[DFT (r2SCAN)] BaPdIn2 (space group Cmcm): volume = 27.3 Å³/atom
[r²SCAN+rVV10] GaSi3Sb (space group Cc): volume = 23.1 Å³/atom
[r²SCAN+rVV10] PtTe (space group R-3m): volume = 22.9 Å³/atom [experiment: volume = 22.65 Å³/atom (diffraction)]
[DFT (r2SCAN)] La7PmBi7O29(IO3) (space group P1): volume = 14.8 Å³/atom
[DFT (PBEsol)] Na6Ba2SrTe6 (space group R-3): volume = 34.8 Å³/atom
[DFT (r2SCAN)] Na2BiCu4O8 (space group I4/mmm): volume = 13.7 Å³/atom
[hybrid DFT (HSE06)] CdGa7Al7PbAs16 (space group C2): volume = 23.7 Å³/atom
[r²SCAN+U] iron(III) titanate (space group Cmc2_1): volume = 11.4 Å³/atom [experiment: Fe2TiO5 (C2/c): volume = 10.43 Å³/atom (diffraction)]
[DFT (r2SCAN)] hafnium monosilicide (space group I4_1/amd): volume = 16.9 Å³/atom [experiment: HfSi (Pnma): volume = 16.97 Å³/atom (diffraction)]
[r²SCAN+rVV10] Cs2Cd3S4 (space group Ibam): volume = 28.9 Å³/atom
[DFT (r2SCAN)] Ag5Nb8O24 (space group P222): volume = 12.7 Å³/atom
[DFT (r2SCAN)] NdAlO3 (space group R-3c): volume = 10.6 Å³/atom [experiment: volume = 10.69 Å³/atom (diffraction)]
[DFT (r2SCAN)] TlAgCd2Se4 (space group I-4): volume = 29.1 Å³/atom
[DFT (r2SCAN)] ordered Ta4Se0.5S0.5 (space group C2/m): volume = 18.7 Å³/atom
[DFT (r2SCAN)] Ti2GaSi3 (space group Pmma): volume = 14.6 Å³/atom
[DFT (r2SCAN)] Nb5WSb2 (space group P42/nnm): volume = 18.0 Å³/atom